| formula | space group | system | theory | remark | result | measured |
|---|---|---|---|---|---|---|
| NiH(001) surface | Fm-3m, cubic | 7.4 Å slab | DFT-PBE | - | surface energy 1.23 J/m2 | - |
| CoNi2Si6(100) surface | Immm, orthorhombic | 3.8 Å slab | DFT-PBEsol | doubtful | density of states within about 0.2 eV of the Fermi level 0.326 states/eV per atom | - |
| CoAl3 | R-3m | (11-20) surface, 4.2 Å film | EAM (force field) | - | surface energy 2.00 J/m2 | - |
| MgAgLuB6 | Amm2, orthorhombic | - | revPBE | doubtful: it includes the strain energy of another functional's geometry | formation energy -0.10 eV/atom | - |
| NaLiTa2O6 | R3 | - | DFT-r2SCAN | - | volume 11.3 Å³/atom | - |
| CeHfO4 | P4/mmm, tetragonal | - | DFT-PBE | - | highest zone-centre vibration of the computed cell 625.1 cm⁻¹ | - |
| Cs2PtC2(11-20) surface | P-3m1, trigonal | 11.2 Å slab | HSE06@PBE | - | calculated band gap 1.68 eV | - |
| BiSbSe2Te | R3m, rhombohedral | - | HSE06@PBE | - | calculated smallest direct gap 0.965 eV | BiSbSe2Te (tetradymite solid solution, R-3m): band gap 0.3 eV (77 K, scanning tunneling spectroscopy) |
| beta-FeB | Pnma, orthorhombic | - | DFT-PBE | - | density of states within about 0.2 eV of the Fermi level 0.784 states/eV per atom; spin polarisation near the Fermi level -75.08 %; largest spin moment on one atom 1.197 μB | ordered moment 1.1 μB (for Fe, 4 K, magnetisation) |
| BaPbHf2O6 | P4/mmm | - | DFT-PBEsol | - | formation energy -3.08 eV/atom | - |
| NiAg2Al3(110) surface | P4/mmm, tetragonal | 6.3 Å slab | DFT-r2SCAN | - | density of states within about 0.2 eV of the Fermi level 0.311 states/eV per atom | - |
| ScBi2AlO6 | R3 | - | DFT-PBE | - | volume 13.4 Å³/atom | - |